cubic perovskite YAlO3 by DFT (LDA) => cell volume per atom 9.6 Å3/atom [experiment: YAlO3 (P63/mmc): volume 12.34 Å³/atom (diffraction)]
LiIn2BiI6 (R3) by DFT-PBEsol => Debye temperature from elastic constants 97.32 K